{"formula": "LuTaSe₄", "sg": "#13", "xc": "r2SCAN", "remark": "without LO-TO splitting", "highest zone-center phonon frequency [cm⁻¹]": 267}
{"formula": "Li₂AlRhO₄", "sg": "#10", "xc": "N12", "calculated band gap [eV]": 1.5}
{"formula": "C2H3AgClN", "sg": "P21/m", "xc": "PBEsol+D3", "calculated band gap [eV]": 2.9}
{"formula": "magnesium thioaluminate (MgAl₂S₄)", "sg": "#111", "xc": "r2SCAN", "volume [Å³ per atom]": 22, "measured": "MgAl2S4 (Pnma): volume = 19.10 Å³/atom (diffraction)"}
{"formula": "RuCuAl", "sg": "#107", "xc": "PET-OMat-S (machine-learned potential)", "lowest optical phonon at the zone centre (negative if imaginary) [cm⁻¹]": 180.3}
{"formula": "AlGeSb", "sg": "#164", "xc": "PBEsol", "lowest optical phonon at the zone centre (negative if imaginary) [cm⁻¹]": 40.81}
{"formula": "ordered Rb₀.₅K₂.₅P", "sg": "#156", "case": "-1.5% biaxial strain in the (0001) plane", "xc": "PBEsol", "remark": "without LO-TO splitting", "highest zone-center phonon frequency [cm⁻¹]": 174}
{"formula": "In₇As₂Sb₅", "sg": "#160", "case": "+1.5% uniaxial strain along [11-20]", "xc": "r2SCAN", "remark": "without LO-TO splitting", "highest zone-center phonon frequency [cm⁻¹]": 207}
{"formula": "ZrVGe", "sg": "#139", "xc": "r²SCAN+SOC", "volume [Å³ per atom]": 17}
{"formula": "TiNi₄Au", "sg": "#216", "xc": "PBEsol", "lowest optical phonon at the zone centre (negative if imaginary) [cm⁻¹]": 109.8}
{"formula": "Cs₂SrMg₂S₄", "sg": "#12", "xc": "r2SCAN", "remark": "without LO-TO splitting", "highest zone-center phonon frequency [cm⁻¹]": 391}
{"formula": "Ag₂AlBTe₄", "sg": "#82", "xc": "PBEsol", "formation energy [eV per atom]": 0.0}
{"formula": "IrNiGe", "sg": "#129", "xc": "r2SCAN", "density [g/cm³]": 13.61, "mean distance to the nearest neighbour [Å]": 2.394, "lattice constant a [Å]": 3.601, "lattice constant c [Å]": 6.086, "mean distance from the Ir site to its 13 nearest neighbours [Å]": 2.811}
{"formula": "MgZn2Se3", "sg": "P-4m2", "xc": "r2SCAN", "hole mass (harmonic mean over directions) [m_e]": 0.453}
{"formula": "CeZrPd₂Sb₂", "sg": "#12", "case": "-3% uniaxial strain along [11-20]", "xc": "SevenNet-l3i5 (machine-learned potential)", "volume [Å³ per atom]": 22}
{"formula": "ordered MgS₀.₂Te₀.₈", "sg": "#160", "xc": "PET-MAD-S 1.6 (machine-learned potential)", "elastic constant C44 [GPa]": 11.11, "Poisson's ratio (Hill average)": 0.339, "longitudinal speed of sound in a polycrystal [km/s]": 3.984, "transverse speed of sound in a polycrystal [km/s]": 1.968, "elastic Debye temperature [K]": 208.8}
{"formula": "RuAgGaAl", "sg": "F-43m", "xc": "HSE03", "calculated band gap [eV]": 0.0}
{"formula": "ZrWO₄", "sg": "#7", "xc": "HSE06", "remark": "doubtful: it includes the strain energy of another functional's geometry", "energy of mixing from ZrO2 and WO2 in the P21/c structure [meV/atom]": 84.78}
{"formula": "ordered Cs₀.₂K₀.₈H", "sg": "#12", "case": "-1% biaxial strain in the (001) plane", "xc": "HSE06", "calculated smallest direct gap [eV]": 3.986}
{"formula": "GeSiC", "sg": "#8", "xc": "rev-vdW-DF2", "remark": "doubtful: it includes the strain energy of another functional's geometry", "formation energy [eV per atom]": 0.4}
{"formula": "ZrAu₅Sb", "sg": "#123", "case": "on the lattice of ZrPt5Sb", "xc": "r2SCAN", "calculated band gap [eV]": 0.0}
{"formula": "Ag₃SF", "sg": "#146", "xc": "PBEsol+D3", "remark": "without LO-TO splitting", "highest zone-center phonon frequency [cm⁻¹]": 324}
{"formula": "Cd2HgMnS4", "sg": "R3m", "xc": "PET-OMat-S (machine-learned potential)", "remark": "not the ground state", "formation energy [eV per atom]": -0.5}
{"formula": "TiNbRu₂", "sg": "#123", "case": "+3.6% shear strain between [100] and [001]", "xc": "HSE12", "calculated band gap [eV]": 0.0}
{"formula": "Zn₄Pb₂Se₄TeS", "sg": "#8", "case": "on the lattice of Zn4Hg2Se4TeS", "xc": "PBEsol", "remark": "without LO-TO splitting", "highest zone-center phonon frequency [cm⁻¹]": 276}
{"formula": "WMoGeSi₃", "sg": "#8", "xc": "LDA", "calculated band gap [eV]": 0.0}
{"formula": "Li2PtO3", "sg": "C2/m", "case": "+2.25% uniaxial strain along [100]", "xc": "r2SCAN", "longest distance from Pt to its first shell of neighbours [Å]": 2.038, "mean transverse strain [%]": -0.644}
{"formula": "MoSiGe", "sg": "#153", "case": "-0.75% biaxial strain in the (0001) plane", "xc": "PET-MAD-S 1.6 (machine-learned potential)", "remark": "without LO-TO splitting", "highest zone-center phonon frequency [cm⁻¹]": 351}
{"formula": "zinc gallium selenide (ZnGa₂Se₄)", "sg": "#111", "xc": "HSE06", "volume [Å³ per atom]": 24}
{"formula": "SrScZn₂Ga₂", "sg": "#164", "case": "on the lattice of SrYZn2Ga2", "xc": "HISS", "density of states within about 0.2 eV of the Fermi level [states/eV per atom]": 0.327}
{"formula": "HfZr₅Ga₃N₃", "sg": "#8", "xc": "HSE06", "calculated band gap [eV]": 0.0}
{"formula": "SrPbS2", "sg": "P4/mmm", "xc": "PBEsol", "volume [Å³ per atom]": 26}